Calculated properties

[DFT (r2SCAN)] FeCo5Al4 (space group P4/mmm): average volume per atom = 11.4 Å³/atom
[DFT (r2SCAN)] monoclinic IrFe8Cu16Si7Se32 (space group #5): average volume per atom = 21.0 Å³/atom
[DFT-PBEsol] Ta5Ge3 (space group I4/mcm): average volume per atom = 16.2 Å³/atom
[DFT (r2SCAN)] rhombohedral Sn2Ru3Ta2 (space group #160): average volume per atom = 17.4 Å³/atom
[revTPSS] orthorhombic Zr6ZnN4 (space group #63): average volume per atom = 14.2 Å³/atom
[DFT (r2SCAN)] hexagonal Al3Ac (space group #194): average volume per atom = 24.4 Å³/atom
[r2SCAN+rVV10] triclinic Zn3Hg8AgSe12 (space group #1): average volume per atom = 26.8 Å³/atom
[DFT (r2SCAN)] orthorhombic Zn5Rb2Sb4 (space group #63): average volume per atom = 26.8 Å³/atom; vs experimental value: volume = 26.49 Å³/atom (200 K, diffraction)
[DFT (r2SCAN)] orthorhombic Cu5Pd5La2 (space group #65): average volume per atom = 16.9 Å³/atom
[DFT (r2SCAN)] cubic Tc2PaTm (space group #225): average volume per atom = 19.4 Å³/atom
[DFT (r2SCAN)] tetragonal In3Ti5 (space group #123): average volume per atom = 18.9 Å³/atom
[hybrid DFT (HSE06)] orthorhombic antiperovskite Ca3SiO (space group #62): average volume per atom = 20.9 Å³/atom; vs experimental value: volume = 20.98 Å³/atom (diffraction)
[r2SCANh] alpha-NaFeO2-type HfSrN2: average volume per atom = 14.2 Å³/atom
[DFT (r2SCAN)] triclinic CoCd16Hg15O16Se16 (space group #1): average volume per atom = 21.3 Å³/atom
[DFT (r2SCAN)] monoclinic Cr3Te4: average volume per atom = 25.1 Å³/atom
[DFT (r2SCAN)] triclinic Zn2CdMg2S5 (space group #1): average volume per atom = 21.8 Å³/atom
[DFT (r2SCAN)] orthorhombic MnHf24Ge15 (space group #44): average volume per atom = 18.8 Å³/atom
[DFT (r2SCAN)] rhombohedral MoZr4C5 (space group #166): average volume per atom = 12.4 Å³/atom
[DFT (r2SCAN)] LiLuF4 (space group I41/a): average volume per atom = 11.4 Å³/atom
[hybrid DFT (HSE06)] rhombohedral RbZn2BO3Cl2 (space group #155): average volume per atom = 22.0 Å³/atom
[DFT (r2SCAN)] orthorhombic Zr2Sc3N5 (space group #71): average volume per atom = 11.6 Å³/atom
[HSE06+D3] orthorhombic Ga3CuAs2Te2 (space group #42): average volume per atom = 24.2 Å³/atom
[r2SCAN+rVV10] tetragonal In3ScS6 (space group #141): average volume per atom = 23.4 Å³/atom
[r2SCAN+U+rVV10] monoclinic CrGaO3 (space group #11): average volume per atom = 11.3 Å³/atom
[rev-vdW-DF2] orthorhombic WNbS4 (space group #59): average volume per atom = 18.7 Å³/atom
[DFT (r2SCAN)] orthorhombic AlGa2Rh5 (space group #55): average volume per atom = 13.6 Å³/atom
[DFT (r2SCAN)] MAX-phase GaTa2C, non-spin-polarized: average volume per atom = 14.2 Å³/atom
[r2SCAN+rVV10] Ag32RhSn7Se32 (space group Cm): average volume per atom = 24.0 Å³/atom
[r2SCAN+rVV10] tetragonal Th5BSb4 (space group #87): average volume per atom = 30.1 Å³/atom
[DFT (r2SCAN)] orthorhombic Bi3Ba5O (space group #62): average volume per atom = 40.8 Å³/atom
[DFT (r2SCAN)] orthorhombic ScYSrTe4 (space group #62): average volume per atom = 32.9 Å³/atom
[r2SCAN+D4] orthorhombic SiS (space group #36): average volume per atom = 22.3 Å³/atom